Simulation summary

PET-MAD-S 1.6 (machine-learned potential) run on Au2InGa4 [C2/m] finished: energy of formation = 0.0 eV per atom
r2SCAN run on ordered Mg0.4Cd0.4Zn0.2S [R3m] finished: energy of formation = -1.1 eV per atom
rev-vdW-DF2 run on Ti3VSe3Te5 [P3m1] finished: computed band gap = 0.0 eV
r2SCAN run on ordered ZnSe0.2Te0.8 [I-4m2] finished: hole mass (harmonic mean over directions) = 0.250 m_e, shear modulus (Hill average) = 25.93 GPa, Young's modulus (Hill average) = 66.76 GPa, elastic constant C11 = 93.25 GPa, elastic constant C12 = 23.20 GPa
r2SCAN run on BaTiSe3 [P6_3/mmc], -2% uniaxial strain along [0001] (remark: doubtful) finished: density of states within about 0.2 eV of the Fermi level = 0.330 states/eV per atom
PET-OMAD-S (machine-learned potential) run on Ag2ZnSiSSe3 [Cm], -2.4% biaxial strain in the (001) plane finished: energy relative to the unstrained cell = 5.619 meV/atom, mean in-plane stress, positive in tension = -0.990 GPa
MACE-MPA-0 (machine-learned potential) run on FeCo3Ni3 [P6_3/m] finished: shear modulus (Hill average) = 91.98 GPa, Young's modulus (Hill average) = 239.0 GPa, elastic constant C11 = 332.2 GPa, elastic constant C12 = 144.0 GPa, elastic constant C13 = 111.4 GPa, elastic constant C33 = 387.7 GPa
PBEsol run on Ta2CoMo6 [C2/m] finished: net moment = 0.2 μB per atom
EAM (force field) run on Co2Ag3Ni3 [Amm2] finished: volume = 14 Å³ per atom
SevenNet-0 (machine-learned potential) run on ZrSiC2 [R3m] finished: bulk modulus = 183 GPa
LDA run on SeS2 [Pa-3] finished: density of states within about 0.4 eV of the Fermi level = 0.403 states/eV per atom
DD-RSH-CAM run on BaLa2O4 [Fd-3m] finished: computed band gap = 6.0 eV
PBEsol run on LuOs2Ge2 [I4/mmm] finished: density = 13.55 g/cm³, mean distance to the nearest neighbour = 2.584 Å, lattice constant a = 4.183 Å, lattice constant c = 9.814 Å, mean distance from the Lu site to its 16 nearest neighbours = 3.211 Å
HSE06 run on CuFeBr2I2 [P1], +2% biaxial strain in the (001) plane finished: longest distance from Cu to its first shell of neighbours = 2.610 Å, strain normal to the (001) plane = -1.496 %
HSE06+D3 run on tetragonal CHN, at 4 GPa finished: computed smallest direct gap = 7.671 eV
HSE06 run on TiNiGe [P-62m] finished: density of states within about 0.2 eV of the Fermi level = 0.327 states/eV per atom
HSEsol run on LiN3 [R-3m] finished: computed smallest direct gap = 5.397 eV, hole mass (harmonic mean over directions) = 1.867 m_e
MACE-MPA-0 (machine-learned potential) run on HfZrSnO6 [I4mm] finished: shear modulus (Hill average) = 84.99 GPa, Young's modulus (Hill average) = 227.7 GPa, elastic constant C11 = 355.9 GPa, elastic constant C12 = 270.2 GPa, elastic constant C13 = 81.04 GPa, elastic constant C33 = 551.4 GPa
B1WC run on Pb2BiNbO6 [R3] finished: computed smallest direct gap = 3.593 eV
r2SCAN run on AuCu2Al [F-43m] finished: density of states within about 0.2 eV of the Fermi level = 0.249 states/eV per atom, mean Fermi velocity = 12.84 10⁵ m/s, energy relative to the P4/mmm structure = 5.25 meV/atom
r2SCAN run on ordered Ba0.75Sr0.25Mg [P4/mmm] finished: volume = 41 Å³ per atom
GAM run on RuMn3Ag2 [Pm] finished: computed band gap = 0.0 eV
HISS run on TaCo4Al5 [P4/mmm], -0.5% biaxial strain in the (001) plane finished: density of states within about 0.2 eV of the Fermi level = 0.223 states/eV per atom
WC run on MoRh5 [Cmmm] finished: density of states within about 0.2 eV of the Fermi level = 0.823 states/eV per atom
PBEsol run on TaZnAl2 [I-4m2] finished: bulk modulus = 136 GPa
r²SCAN+D4 run on CO2 [Pbcn] finished: volume = 14 Å³ per atom [expt.: CO2 (Pa-3): volume = 14.82 Å³/atom (150 K, diffraction)]
LDA run on CoIr2Zn [P4mm] (remark: doubtful) finished: bulk modulus = 270 GPa
r2SCAN run on In [I4/mmm] finished: volume = 26 Å³ per atom [expt.: volume = 26.02 Å³/atom (diffraction)]
HSE06 run on low cristobalite (SiO2), +3% shear strain between [001] and [110] finished: computed smallest direct gap = 7.382 eV, hole mass (harmonic mean over directions) = 1.671 m_e, energy relative to the unstrained cell = 3.387 meV/atom, shear stress = 2.374 GPa [expt.: unstrained SiO2 (P42/mnm): optical gap = 8.75 eV (single crystal, 290 K, optical absorption threshold)]
LDA run on Lu2Hf2O7 [C2/m] (remark: doubtful: it includes the strain energy of another functional's geometry) finished: energy of formation = -3.7 eV per atom
MACE-MPA-0 (machine-learned potential) run on LaAu2Li2 [I4/mmm] finished: bulk modulus = 46 GPa
PBEsol run on Mn2Hf3Si4 [C2/m] finished: volume = 15 Å³ per atom